Within DFT-r2SCAN, La3BN4 (Pna2_1) is found to have a magnetic moment of 0.00 Bohr magnetons per atom.
Within r2SCAN+U, V2Tc2O9 (C2/m) is found to have a density of 4.22 g/cm3 and an energy relative to competing phases of 43 meV per atom.
Within DFT-r2SCAN, MnTiF6 (R-3) is found to have a cell volume per atom of 13.8 A^3/atom.
Sc2CoNiGa2 (Pmc2_1) was studied in DFT-PBE, where its magnetic moment equals 0.00 Bohr magnetons per atom.
Within r2SCAN+rVV10, V2TeO6 (C2/c) is found to have a maximum local magnetic moment of 0.74 μB, a magnetisation μ0M of 0.22 T and an energy of the lowest non-ferromagnetic order relative to the ferromagnetic state of 1.9 meV per magnetic atom.
Fe2GeN3 (Cc) was studied in DFT-r2SCAN, where its maximum local magnetic moment equals 3.21 μB, its magnetisation μ0M equals 0.00 T and its energy of the lowest non-ferromagnetic order relative to the ferromagnetic state equals -318 meV per magnetic atom.
U4Rh2C3 (P4/mmm) was studied in DFT-PBE, where its density equals 13.64 g/cm3, its energy relative to competing phases equals 49 meV per atom, its atomisation energy per atom equals 6.94 eV atom⁻¹ and its density of states at the Fermi energy equals 1.83 per eV per atom.
Cs3PdAuO4 (P1) was studied in r2SCAN+rVV10, where its cell volume per atom equals 23.9 A^3/atom.
Within DFT-r2SCAN, Ba7Ga2Bi6 (R3) is found to have a cell volume per atom of 39.6 A^3/atom.
Within DFT-r2SCAN, ZrTiAs (I4/mmm) is found to have a cell volume per atom of 17.7 A^3/atom.
HgCl (Fdd2) was studied in r2SCAN+rVV10, where its ΔEf equals -0.72 eV atom⁻¹. Experiment gives Hg2Cl2 (I4/mmm) a formation enthalpy of -265.22 kJ/mol, or -0.68721 eV/atom (298 K).
Li5Cr2H13 (P1) was studied in DFT-r2SCAN, where its magnetic moment equals 0.00 Bohr magnetons per atom.
Within DFT-HSE06, Rb2AgTaS4 (Fddd) is found to have a calculated electronic band gap of 3.51 eV.
Within DFT-PBEsol, La2U2O9 (P-3m1) is found to have a density of 8.39 g/cm3.
double perovskite NiMnIn2O6 was studied in r2SCAN+U, where its calculated electronic band gap equals 1.79 eV.
Within DFT-r2SCAN, Er2RhIr (P4/mmm) (remark: 4f moments left out) is found to have a magnetic moment of 0.00 Bohr magnetons per atom.
Ca5Ge3H (I4/mcm) was studied in DFT-r2SCAN, where its ΔEf equals -0.74 eV atom⁻¹.
HgB2C8N8 (P-3m1) was studied in r2SCAN+rVV10, where its calculated electronic band gap equals 5.03 eV.
Cs2TlAgF6 (Fm-3m) was studied in DFT-r2SCAN, where its shear elastic modulus equals 15 GPa and its Young modulus equals 42 GPa.
Within r2SCAN+rVV10, CuFeSiO4 (I-4) is found to have an energy relative to competing phases of 147 meV per atom.
Within DD-r2SCANH with spin-orbit coupling, NH4I7 (R3m) is found to have a calculated electronic band gap of 1.82 eV.
Nb7Sb (Im-3m) was studied in DFT-PBE, where its bulk elastic modulus equals 171 GPa.
α-P3N5 (C2/c) was studied in DFT-PBE, where its density equals 2.68 g/cm3, its energy relative to competing phases equals -138 meV per atom and its atomisation energy per atom equals 4.86 eV atom⁻¹. In experiments on P3N5 (α), the density is 2.77 g/cm³.
TiNI (Pmmn) was studied in DFT-PBE, where its ΔEf equals -1.16 eV atom⁻¹.
Within r2SCAN+rVV10, KPbBrF2 (I4mm) is found to have a magnetic moment of 0.00 Bohr magnetons per atom.
Within r2SCANh, BaBeGe2S6 (C2) is found to have a magnetic moment of 0.00 Bohr magnetons per atom.
CsCaP (P4/nmm) was studied in DFT-PBE, where its magnetic moment equals 0.00 Bohr magnetons per atom.
Within the learned potential PET-MAD, at its own relaxed structure and not DFT's, Ba3CdZr4O12 (Amm2) is found to have a MLIP-relaxed volume of 14.31 A^3/atom, a MLIP formation energy of -3.426 eV atom⁻¹ and an energy with respect to competing phases using a machine-learning interatomic potential of 53 meV per atom.
Within r2SCAN+D4, SCl4 (P-1) is found to have a lowest Γ-point optical vibrational wavenumber of 27 cm⁻¹ and a highest phonon frequency at Γ with the non-analytical term correction of 458 cm⁻¹.
Within PBE+U linear response, Monte Carlo, AgRuF7 (Imma) (transition: Néel) is found to have a Néel temperature from linear-response theory of 23 K.
Mg2PtSi (P63/mmc) was studied in DFT-r2SCAN, where its cell volume per atom equals 16.8 A^3/atom. As measured, it has a volume of 16.73 Å³/atom (diffraction).
TbPtGe (Pnma) was studied in DFT-PBE, where its cell volume per atom equals 19.8 A^3/atom. Experiment gives it a volume of 18.98 Å³/atom (diffraction).